First-principles data

compound	symmetry	case	experimental value	method	remark	result
trigonal ordered AlP0.5Sb0.5	P3m1	-	-	GAM	-	calculated smallest direct gap 0.341 eV
monoclinic perfluoroethylene (C2F4)	P2_1/c	under 4 GPa	-	vdW-DF3-opt1	-	calculated smallest direct gap 5.056 eV
2H-carborundum	-	[1-100] axis strained uniaxially by +1.2%	unstrained SiC (3C, F-43m): smallest direct gap 6.0 eV (298 K)	GW (G0W0 from HSE06)	-	calculated smallest direct gap 5.360 eV
orthorhombic ordered Ge0.125Si0.875	Cmm2	keeping the SnSi7 lattice	-	hybrid DFT (HSE06)	-	calculated smallest direct gap 0.901 eV
cubic Ag3AsSe4	P-43m	-	-	HISS	doubtful	calculated smallest direct gap 1.163 eV
Ag2RaSiS4	I-42m	-	-	r²SCAN+D3(BJ)	-	calculated smallest direct gap 2.152 eV
Rb2AsCl5	I4mm	-	-	HISS	-	calculated smallest direct gap 4.787 eV
TiSiO4	I41/a	-	-	DD-r²SCANH	-	calculated smallest direct gap 4.686 eV
BeZn2CdTe4	P-42m	-	-	evGW0@r²SCAN	-	calculated smallest direct gap 2.562 eV
hexagonal Al4SiC4	P6_3mc	[11-20] axis strained uniaxially by +2.25%	unstrained Al4SiC4 (hexagonal wurtzite-type Al4SiC4, P63mc): smallest direct gap 3.2 eV (phase modulated spectroscopic ellipsometry)	LC-ωPBE	-	calculated smallest direct gap 7.510 eV
Cd4HgSeTe4	I-4	-	-	hybrid DFT (HSE06)	-	calculated smallest direct gap 1.136 eV
trigonal Al2InAs2P	P3m1	-	-	hybrid DFT (HSE06)	-	calculated smallest direct gap 1.711 eV
rhombohedral Sr2AsCl	R-3m	(0001) biaxial strain, ε = +2%	-	r²SCAN+rVV10	-	calculated smallest direct gap 1.731 eV
cubic zirconium disulphide (ZrS2)	Fd-3m	-	-	hybrid DFT (HSE06)	-	calculated smallest direct gap 1.254 eV
trigonal TiSn2S3Se3	P3m1	under 0.5 GPa	-	rVV10	-	calculated smallest direct gap 0.343 eV
tetragonal BiAg3S4	I-42m	keeping the Ag3BiSe4 lattice	-	hybrid DFT (HSE06)	doubtful	calculated smallest direct gap 0.411 eV
tetragonal BeHgC4N4S4	I-4	-	-	hybrid DFT (HSE06)	-	calculated smallest direct gap 3.988 eV; hole mass (harmonic mean over directions) 2.797 m_e
rhombohedral Pb3GeO6	R-3	keeping the Pb3SnO6 lattice	-	TPSS	-	calculated smallest direct gap 0.841 eV
orthorhombic AlSc6N7	Immm	-	-	HSE12s	-	calculated smallest direct gap 1.606 eV; hole mass (harmonic mean over directions) 0.377 m_e; shear modulus (Hill average) 175.3 GPa; Young's modulus (Hill average) 419.1 GPa; Poisson's ratio (Hill average) 0.195; longitudinal speed of sound in a polycrystal 10.35 km/s
monoclinic CdAg2GeTe2Se2	C2	(100) biaxial strain, ε = +1.5%	-	HSE12	-	calculated smallest direct gap 0.960 eV
orthorhombic W2YLaN6	Amm2	-	-	HSEsol+SOC	-	calculated smallest direct gap 2.235 eV
hexagonal LuKO2	P6_3/mmc	[1-100], [11-20] shear strain component = +4.5%	-	DFT (r2SCAN)	-	calculated smallest direct gap 4.192 eV
Cs3Cd2Cl7	I4/mmm	-	-	hybrid DFT (HSE06)	-	calculated smallest direct gap 4.312 eV
monoclinic LaRb3Cl6	C2/m	-	-	DFT (PBEsol)	-	calculated smallest direct gap 4.871 eV
MgCd2HgS4	I-42m	+1% biaxial strain in the (001) plane, other dimensions held	-	hybrid DFT (HSE06)	-	calculated smallest direct gap 2.102 eV
hexagonal germanium carbide (GeC)	P-6m2	(0001) biaxial strain, ε = -3%	-	hybrid DFT (HSE06)	-	calculated smallest direct gap 3.084 eV
NaBaBi	F-43m	-	-	SCAN0	-	calculated smallest direct gap 2.337 eV
Mg2Cd2HgSeTe4	Cm	-3% biaxial strain in the (010) plane	-	DFT (PBEsol)	-	calculated smallest direct gap 0.671 eV
BeS	P-3m1	-3% biaxial strain in the (0001) plane	-	rVV10	-	calculated smallest direct gap 4.857 eV
tetragonal PbBeN2	I-42d	-	-	DD-RSH-CAM+SOC	-	calculated smallest direct gap 1.202 eV
monoclinic In2Cu2MgS5	Cm	-	-	TASK	-	calculated smallest direct gap 0.921 eV
orthorhombic ordered In0.5Al0.5As0.5P0.5	P222_1	-	-	LC-ωPBE+SOC	-	calculated smallest direct gap 6.031 eV